We ran MACE-MPA-0+D3(BJ) (machine-learned potential) on monoclinic In₂ZnS₄ (Cm) and found that its volume is 23 Å³/atom. As measured, In2ZnS4 (R3m) has a volume of 22.65 Å³/atom (diffraction).
We ran DFT-PBEsol on CdZn4Se3Te2 (C2) and found that its volume is 26 Å³/atom.
When orthorhombic Al₃InAs₂P₂ (Pmm2) is calculated with GFN1-xTB (tight binding), the volume is 23 Å³/atom.
We ran SevenNet-l3i5 (machine-learned potential) on monoclinic CuSr₂P₂O₈ (C2/m) (remark: not the ground state) and found that its volume is 15 Å³/atom.
When tetragonal SnTiLaO₆ (I4̄) is calculated with LDA+U, the volume is 13 Å³/atom.
When monoclinic Zr₃Co₂Ge₄ (C2/m) is calculated with PET-OMat-S (machine-learned potential), the volume is 17 Å³/atom.
We ran HSE06+D3(BJ) on monoclinic Ga₂Te₃Se₂ (C2/m) and found that its volume is 27 Å³/atom.
We ran vdW-DF3-opt1 on hexagonal In₃Rh₂La₃ (P6̄2m) and found that its volume is 25 Å³/atom.
We ran SOGGA11 on tetragonal SnZn₂Se₄ (P4̄2m) and found that its volume is 29 Å³/atom.
We ran DFT-r2SCAN on orthorhombic Ti₃ZrGe₂ (Fmm2) and found that its volume is 17 Å³/atom.
When cubic PtTa₃ (Pm3̄n) is calculated with DFT-r2SCAN, the volume is 17 Å³/atom.
We ran r2SCAN+SOC on UWN4 (P4/mmm) and found that its volume is 11 Å³/atom.